Simulation summary

calcium iron manganese phosphide (CaFeMnP2) [#119] | HSE06 hybrid DFT | bulk modulus 91 GPa
Ga2PbBr6 [R3] | r²SCANh | calculated smallest direct gap 3.485 eV
In3Al3N2As4 [#156] | r2SCAN meta-GGA | volume 21.0 Å³/atom
TeSeO4 [#26] | r²SCAN+rVV10 | volume 14.3 Å³/atom; vs measured: TeSeO4 (P1): volume 15.14 Å³/atom (diffraction)
barium strontium oxide (Ba3SrO4) [#221], [110]–[001] shear strain: +1.5% | HSE06 hybrid DFT | calculated band gap 3.45 eV
aluminum oxide (AlO) [#44] | r2SCAN meta-GGA | static dielectric constant 6.5
MgPt5P [P4/mmm] | DFT (PBEsol) | lowest optical phonon at the zone centre (negative if imaginary) 71.23 cm⁻¹
Ti-Rh-Cu compound TiRhCu2 [#139] | MACE-MPA-0 (machine-learned potential) | formation energy -0.38 eV/atom